{"compound": "Rh2IrZn5", "space_group": "#62", "method": "r2SCAN+rVV10", "shear modulus [GPa]": 52, "Young's modulus [GPa]": 143}
{"compound": "WCoB", "space_group": "#62", "method": "DFT (r2SCAN)", "volume [Å³/atom]": 10.1, "experimental value": "volume = 10.20 Å³/atom (diffraction)"}
{"compound": "CsCoO2", "space_group": "Ima2", "method": "r2SCAN+U", "magnetic moment [μB/atom]": 0.00}
{"compound": "La3RhAu5", "space_group": "#189", "method": "DFT (r2SCAN)", "volume [Å³/atom]": 24.0}